crystal	space group	case	method	remark	result	experiment
TaVC2	No. 187	-	SevenNet-l3i5 (machine-learned potential)	-	lowest ω_opt(Γ) (< 0 if imaginary) 140.0 1/cm	-
L12 TaCo3	No. 221	+2% [001] uniaxial strain	r2SCAN meta-GGA	-	volume 11.8 Å^3/atom	unstrained TaCo3 (Pm-3m): volume 12.36 Å³/atom (diffraction)
ScGaN2	R-3m	-	SCAN	-	formation enthalpy -1.16 eV per atom	-
hcp scandium	-	-4.5% [0001] uniaxial strain	DFT (PBEsol)	-	intrinsic resistivity at 300 K 33.6 μΩ cm	unstrained Sc (P63/mmc): resistivity 61 μΩ cm (295 K)
rock-salt scandium antimonide	-	-	DFT (PBEsol)	-	volume 24.4 Å^3/atom	volume 25.05 Å³/atom (diffraction)
cubic boron arsenide	No. 216	-	DFT (PBEsol)	-	max. Γ phonon freq. (computed cell) 728.5 1/cm; Hill-averaged Poisson ratio 0.152; longitudinal sound speed in the polycrystalline material 7.720 km/s; shear sound speed (polycrystalline) 4.947 km/s; Debye temperature ΘD from the average sound velocity 677.2 K	Poisson's ratio 0.22 (cubic), Debye temperature 800 K (zincblende)
cubic cadmium fluoride	-	-	r2SCAN0	-	calculated band gap 6.42 eV	band gap 8.0 eV (approximate value)
B2 RuHf	Pm-3m	-	DFT (PBEsol)	-	D(E) averaged from about 0.2 eV below to about 0.2 eV above EF 0.243 states/eV per atom; Fermi-surface average of vF 7.224 10⁵ m/s; Voigt–Reuss–Hill shear modulus 104.8 GPa; Young's modulus (Voigt–Reuss–Hill average) 270.7 GPa; elastic tensor component C11 406.1 GPa; elastic tensor component C12 121.0 GPa	-
WMoB	No. 156	-	DFT (PBE)	-	calculated band gap 0.00 eV	-
In2AlN3	No. 164	-	PET-OMAD-S (machine-learned potential)	without LO-TO splitting	highest Γ-point phonon frequency 591 1/cm	-
KTiS2	No. 164	-	RPBE	-	volume 21.8 Å^3/atom	-
TaWC	No. 156	-	PET-OMAD-S (machine-learned potential)	-	formation enthalpy -0.38 eV per atom	-
Nb	Im-3m	-	DFT (PBE)	-	Drude plasma energy ħω_p averaged over directions 9.084 eV; orientationally averaged ρλ figure of merit 3.958 10⁻¹⁶ Ω m²	plasma energy 7.91 eV (from infrared Drude fit, optical), product of resistivity and mean free path 3.7 10⁻¹⁶ Ω m² (the empirical constant of Goodman and Kuhn)
AlB2-type scandium diboride	-	-	r2SCAN meta-GGA	-	basal-plane resistivity due to electron-phonon scattering at 300 K 8.451 μΩ cm; c-axis ρe-ph at 300 K 9.391 μΩ cm; e-ph coupling constant 0.319; conduction-electron mean free path at 300 K 13.47 nm	resistivity 55 μΩ cm
Mo2ZrCN2	No. 156	-	PET-OMat-S (machine-learned potential)	-	elastic tensor component C44 47.28 GPa; Hill-averaged Poisson ratio 0.374; longitudinal sound speed in the polycrystalline material 6.790 km/s; shear sound speed (polycrystalline) 3.047 km/s; Debye temperature ΘD from the average sound velocity 460.9 K	-
rhombohedral BaTiO3	R3m	at 5 GPa	DFT (PBEsol)	without LO-TO splitting	highest Γ-point phonon frequency 506 1/cm	BaTiO3 (R3m) at ambient pressure: highest zone-centre phonon 522 cm⁻¹ (single crystal, Raman scattering)
LaAuSn	P63mc	-	DFT (PBEsol)	-	volume 25.2 Å^3/atom	-
gallium trichloride (GaCl3)	No. 167	-	DFT (PBEsol)	-	crystal density 3.509 g cm⁻³; mean distance to the closest neighbouring atom 2.381 Å; unit cell dimension a 5.978 Å; unit-cell parameter c 16.15 Å; average distance from the Cl site to its 2 nearest neighbors 2.381 Å	GaCl3 (phase not stated): density 2.47 g/cm³ (298 K)
zinc-blende ZnO	-	-	DFT (PBEsol)	-	bulk modulus 145 GPa	ZnO (wurtzite, P63mc): bulk modulus 139.4 GPa
AlB2-type zirconium diboride	No. 191	-	DFT (PBEsol)	-	D(E) averaged from about 0.4 eV below to about 0.4 eV above EF 0.093 states/eV per atom; Voigt–Reuss–Hill shear modulus 240.6 GPa; Young's modulus (Voigt–Reuss–Hill average) 546.7 GPa; elastic tensor component C11 584.6 GPa; elastic tensor component C12 59.01 GPa; elastic tensor component C13 130.5 GPa	shear modulus 225 GPa (ceramic), Young's modulus 503 GPa (hexagonal), C11 567.8 GPa (single crystal, 300 K), C12 56.9 GPa (single crystal, 300 K), C13 120.5 GPa (single crystal, 300 K)
WMoIrAg	No. 25	-	DFT (PBEsol)	-	formation enthalpy 0.17 eV per atom	-
3R-calcium digermanide	-	-	SCAN	-	D(E) averaged from about 0.2 eV below to about 0.2 eV above EF 0.152 states/eV per atom; Fermi-surface average of vF 4.500 10⁵ m/s	-
zinc silicon nitride (ZnSiN2)	No. 160	(0001)-plane biaxial strain: +0.75%	vdW-DF	-	volume 11.3 Å^3/atom	-
NiAs-type SnCu	No. 194	+2% [0001] uniaxial strain	DFT (PBEsol)	-	volume 18.5 Å^3/atom	unstrained SnCu (P63/mmc): volume 19.33 Å³/atom (diffraction)
GaAl3Sb2As2	P-4m2	-	PET-OMat-S (machine-learned potential)	-	volume 26.7 Å^3/atom	-
zinc-blende GaSb	F-43m	-2% biaxial strain in the (001) plane	DFT (PBE)	without LO-TO splitting	highest Γ-point phonon frequency 220 1/cm	GaSb (F-43m): highest zone-centre phonon 226 cm⁻¹ (by Raman scattering, on a bulk sample)
D022 vanadium trialuminide	-	-	DFT (PBEsol)	-	Debye temperature ΘD from the average sound velocity 709.3 K	-
ZrTi3N4	P4/mmm	-	GFN1-xTB (tight binding)	-	volume 9.5 Å^3/atom	-
TiTaCN	No. 123	-	DFT (PBEsol)	-	volume 10.2 Å^3/atom	-
MoCoAgCu	No. 119	lattice fixed to that of MoCoNiCu	DFT (PBEsol)	-	orientationally averaged ρλ figure of merit 11.45 10⁻¹⁶ Ω m²; resistivity–mean free path product in the basal plane 9.217 10⁻¹⁶ Ω m²; bulk resistivity × MFP, c direction 22.17 10⁻¹⁶ Ω m²	-
TiSiC2	R3m	-	MACE-MPA-0 (machine-learned potential)	-	elastic tensor component C44 57.32 GPa; Hill-averaged Poisson ratio 0.334	-
wurtzite AlN	P63mc	at 15 GPa	DFT (PBEsol)	-	volume 9.8 Å^3/atom	AlN (P63mc) at ambient pressure: volume 10.43 Å³/atom (diffraction)